* GeSe2O6 (P2_1/c, no. 14): DFT-PBEsol lowest optical phonon at the zone centre (negative if imaginary) 76.51 cm⁻¹, mean electronic relative permittivity 3.669, long-wavelength refractive index (mean over directions) 1.915
* GaInAg2Te4 (I-42m, no. 121): TASK hole mass (harmonic mean over directions) 0.187 m_e
* half-Heusler CuMgSb: r2SCAN+D4 density of states within about 0.4 eV of the Fermi level 0.097 states/eV per atom
* Zr2RuIn (P4/mmm), at 8 GPa: WC volume 18.4 Å³/atom
* MgCa2O3 (Immm, no. 71), at p = 3 GPa: r2SCAN+D4 static dielectric constant 32.6
* AlCa3O4F (I4/mcm, no. 140): r2SCAN+D3(BJ)-ATM (remark: without LO-TO splitting) highest zone-center phonon 801 cm-1
* SrNa2SiO4 (I-42m, no. 121): HISS electron effective mass 0.46 m_e
* NbTiSe4 (P2/m, no. 10): rVV10 volume 22.6 Å³/atom
* SnGe3Se3Te (Pm, no. 6), -1.6% (001) biaxial strain: rVV10 lowest optical phonon at the zone centre (negative if imaginary) 26.20 cm⁻¹
* InLiO2 (I-42d, no. 122): SCAN+rVV10 formation energy -1.92 eV/atom
* La6Sn3O2 (I4/mmm): DFT-HSE06 (remark: without LO-TO splitting) highest zone-center phonon 289 cm-1
* NaIF2 (P6_3/mmc, no. 194): TM hole mass (harmonic mean over directions) 0.831 m_e
* Si-III: DFT-r2SCAN volume 18.3 Å³/atom [experimental value: volume = 18.26 Å³/atom (diffraction)]
* WZnN2 (P6_3mc, no. 186): PET-OMat-S (machine-learned potential) bulk modulus 254 GPa
* TlHSe (P-1, no. 2): r2SCAN+D3(BJ) hole mass (harmonic mean over directions) 1.920 m_e
* Te2Se (P6_3mc, no. 186): BEEF-vdW lowest optical phonon at the zone centre (negative if imaginary) 16.98 cm⁻¹
* NbTi3C4 (R-3m, no. 166): DFT-PBEsol formation energy -0.87 eV/atom
* AlGa3N2P2 (Cm, no. 8): DFT-r2SCAN (remark: without LO-TO splitting) highest zone-center phonon 571 cm-1
* Nb2Zr2CN (P3m1, no. 156), same cell size and shape as Ta2Nb2CN: DFT-r2SCAN (remark: without LO-TO splitting) highest zone-center phonon 634 cm-1
* CsGaTe2 (C2): DFT-r2SCAN hole mass (harmonic mean over directions) 0.916 m_e
* HfPd2 (Fmmm): DFT-HSE06 density of states within about 0.4 eV of the Fermi level 0.432 states/eV per atom
* CuKCs2F6 (Fm-3m, no. 225), -1.6% (111) biaxial strain: DFT-r2SCAN volume 17.6 Å³/atom
* PtAgNaH6 (P312, no. 149): SevenNet-0 (machine-learned potential) formation energy -0.17 eV/atom
* Rb2TeBr6 (I4/m, no. 87): DFT-HSE06 theoretical band gap 2.83 eV [experimental value: Rb2TeBr6 (Fm-3m): optical gap = 2.07 eV (powder, UV-visible absorption edge)]
* Lu4SnC2Bi (P-6m2): PET-OMat-S (machine-learned potential) lowest optical phonon at the zone centre (negative if imaginary) 35.36 cm⁻¹
* ZnBa (P4/mmm, no. 123): DFT-PBEsol resistivity at 300 K 23.8 μΩ cm
* BaSr3Ni4Si4 (I4mm), +2.25% biaxial strain in the (100) plane: DFT-r2SCAN (remark: without LO-TO splitting) highest zone-center phonon 353 cm-1
* SnRhNb half-Heusler: PBEsol+DMFT largest lasting moment of a d shell in the paramagnet 0.044 μB, largest instantaneous moment of a d shell 1.740 μB
* Zn2OS (I-42d, no. 122), -2.4% (100) biaxial strain: DFT-HSE06 theoretical smallest direct gap 2.576 eV
* InSbS3 (C2/m, no. 12), -1% (100) biaxial strain: PET-MAD-S 1.6+D3(BJ) (machine-learned potential) volume 23.8 Å³/atom
* Al2CuTi (Fm-3m, no. 225): DFT-PBEsol volume 14.4 Å³/atom
* CGa4Cl6O (R3m, no. 160): r2SCAN+D3(BJ) lowest optical phonon at the zone centre (negative if imaginary) -63.45 cm⁻¹